First-principles data

r2SCAN+rVV10 gives Bi16Cu4Ni14Mg5Li6 (R-3m) a volume of 19.3 Å3/atom. rev-vdW-DF2 predicts that AuTi3Cl5 (Cm) has a volume of 18.9 Å3/atom. r²SCAN gives InY4N3 (P6_3/mmc) a volume of 17.9 Å3/atom. r²SCAN predicts that TiMn2Sr6Ge3O18 (Cmmm) has a volume of 11.1 Å3/atom. LDA predicts that Nb5MoC6 (Cmcm) has a volume of 10.7 Å3/atom. r²SCAN gives Pt4Ni (C2/m) a volume of 14.6 Å3/atom. r2SCAN+rVV10 predicts that BaAuSb (P63/mmc) has a volume of 30.6 Å3/atom. When it is measured, the volume is 30.26 Å³/atom (293 K, diffraction). r²SCAN predicts that Ga3Yb (P6_3/mmc) has a volume of 18.9 Å3/atom. r²SCAN gives Co2GaGe (Fm-3m) a volume of 11.8 Å3/atom. r²SCAN predicts that Hf3CN (R3m) has a volume of 14.4 Å3/atom. r2SCAN+U predicts that ScCu2O4 (C2/c) has a volume of 9.9 Å3/atom. r²SCAN predicts that ZrSiSe (P4/nmm) has a volume of 18.7 Å3/atom. When it is measured, the volume is 18.30 Å³/atom (diffraction).